Calculated properties

Crystal & Symmetry & Case & measured & Theory & Remark & Result \\
\hline
GeO$_{2}$ (germania) & C2/m & - & GeO2 (P42/mnm): volume = 9.22 Å³/atom (diffraction) & optPBE-vdW & - & cell volume per atom 10 A^3/atom \\
Ga2Al2NP3 & R3m & (11-20) surface, 5.5 Å film & - & r2SCAN+D3(BJ) & - & electron affinity χ 4.6 eV \\
Ti2PBi & P63/mmc & S substituting for P, 1 in 8 & - & r2SCAN & - & density of states within about 0.4 eV of the Fermi energy 0.467 states/eV per atom \\
TaPt & Pmma & - & - & HSE06 & - & density of states within about 0.4 eV of the Fermi energy 0.380 states/eV per atom \\
Mo4As3P & Pm & Si substituting for As (site 1 of 3), 1 in 12 & - & r2SCAN & - & density of states within about 0.4 eV of the Fermi energy 0.564 states/eV per atom \\
α-RuP4 & P21/c & (010) surface, 11.6 Å film & - & HSE06 & - & mean nearest-neighbour (NN) spacing 2.220 Å; slab thickness between the outermost nuclei 11.20 Å; shortest interatomic distance 2.160 Å \\
LaTaN$_{2}$O & Pmc2$_{1}$ & Si on the N site (6-fold site), on 1 of 16 sublattice sites & undoped LaTaN2O (perovskite): optical gap = 2.0 eV (powder, from absorption onset wavelength, diffuse reflectance) & HSE12s & - & calculated width of the largest electronic gap close to E$_{F}$ 1.072 eV; calculated energy separation between the highest filled and lowest empty states 1.072 eV; net magnetic moment of the simulation cell (spin only) 1 μB; maximum atom-resolved spin moment 0.277 μB \\
MgLa$_{9}$Sn$_{2}$ & P4/mmm & neutral Mg on the Sn site, 24-atom supercell & - & HSE06 & - & density of states within about 0.4 eV of the Fermi energy 1.043 states/eV per atom \\
Tl$_{2}$PdClBr$_{3}$ & Amm2 & (010) surface plane, d$_{slab}$ = 20.2 Å & - & HISS & - & calculated VBM–CBM gap 2.7 eV \\
Co$_{3}$PtNi$_{3}$ & P6$_{3}$/m & - & - & PBEsol & - & formation energy from the elements 0.0 eV atom⁻¹ \\
Hf$_{8}$C$_{3}$N$_{2}$ & C2/m & Se on the C site (site 2 of 2), on 1 of 6 sublattice sites & - & TM & - & density of states within about 0.4 eV of the Fermi energy 0.453 states/eV per atom \\
Co$_{2}$ZrSi$_{2}$ & I4/mmm & In on the Co site, 25% In doping & - & LDA & - & density of states within about 0.4 eV of the Fermi energy 0.541 states/eV per atom \\
Mg$_{2}$Pd$_{3}$Sn & P-3m1 & (10-10) surface plane, d$_{slab}$ = 3.9 Å & - & PET-OMat-S (machine-learned potential) & - & surface energy σ 1.1 J/m² \\
LaYAl2 & I4/mmm & - & - & r2SCAN & - & calculated VBM–CBM gap 0.0 eV \\
HfNb$_{2}$Mo$_{8}$ & C2/m & (100) surface plane, d$_{slab}$ = 7.8 Å & - & rev-vdW-DF2 & - & electron work function 4.2 eV \\
In$_{15}$RuSb$_{16}$ & I-43m & - & - & HISS & - & maximum atom-resolved spin moment 0.029 μB \\
Li$_{2}$CrO$_{2}$F & P-3m1 & - & - & PBEsol+DMFT & not the ground state & maximum PM-phase persistent d-shell moment 2.893 μB; largest equal-time local magnetic moment of any d shell 3.038 μB \\
Y$_{6}$NiBr$_{10}$ & P-1 & (010) surface plane, d$_{slab}$ = 8.1 Å & - & PBEsol & - & surface energy σ 0.1 J/m² \\
LaCoGe2 & Cmcm & - & - & r2SCAN+rVV10 & - & density of states within about 0.2 eV of the Fermi energy 0.541 states/eV per atom \\
SrAgCu2Sb2 & P-3m1 & - & - & SG4 & - & density of states within about 0.4 eV of the Fermi energy 0.396 states/eV per atom \\
SrAu2Ga & P63/mmc & - & - & PBEsol & - & formation energy from the elements -0.6 eV atom⁻¹ \\
MnNiSe3 & R-3 & - & - & PBEsol+SOC & not the ground state & net magnetization 0.4 μ_B/atom \\
TaPd & P4/nmm & (100) surface plane, d$_{slab}$ = 6.6 Å & - & MS1 & doubtful: it includes the strain energy of another functional's geometry & surface energy σ 2.7 J/m² \\
In2SnS & I-42d & (110) surface, 6.6 Å film & - & PBEsol & - & electron affinity χ 4.2 eV \\
YTi$_{3}$O$_{6}$ & R3 & - & - & HSE06 & - & formation energy from the elements -3.1 eV atom⁻¹ \\
CdZnGeO$_{4}$ & Cmcm & neutral Zn vacancy defect, 28-atom cell, μ$_{i}$ = μ$_{i}$(pure element) & - & HSE06 & - & defect formation energy 6.7 eV \\
α-copper(I) tetrabromoaluminate & - & (101) surface plane, d$_{slab}$ = 15.0 Å & - & PBEsol & - & electron affinity χ 3.3 eV \\
CaMgSb$_{2}$ & - & slab model of the (100) surface, ~9 Å thick ({100} of the parent tetragonal lattice), outermost Mg replaced by Li & - & PBEsol & - & electron work function 3.9 eV \\
La$_{2}$CoAlO$_{6}$ & R-3 & (11-20) surface plane, d$_{slab}$ = 5.4 Å & - & HSE06 & - & surface energy σ 1.1 J/m² \\
HgSe & Pmmn & (100) surface, 10.8 Å film & HgSe (F-43m): ionisation energy = 5.8 eV (photoelectric threshold) & TASK & - & ionization energy 5.6 eV \\
TiMnRuSi & F-43m & neutral Ti on the Mn site, 32-atom cell, μ$_{i}$ = μ$_{i}$(pure element) & - & MACE-MPA-0 (machine-learned potential) & - & defect formation energy 0.8 eV \\
Ag$_{2}$GeS$_{3}$ & Cm & Mg on the Ag site, on 1 of 12 sublattice sites & undoped Ag2GeS3 (Cmc21): band gap = 1.98 eV (optical absorption edge) & r2SCAN+rVV10+SOC & - & calculated width of the largest electronic gap close to E$_{F}$ 0.604 eV; calculated energy separation between the highest filled and lowest empty states 0.000 eV \\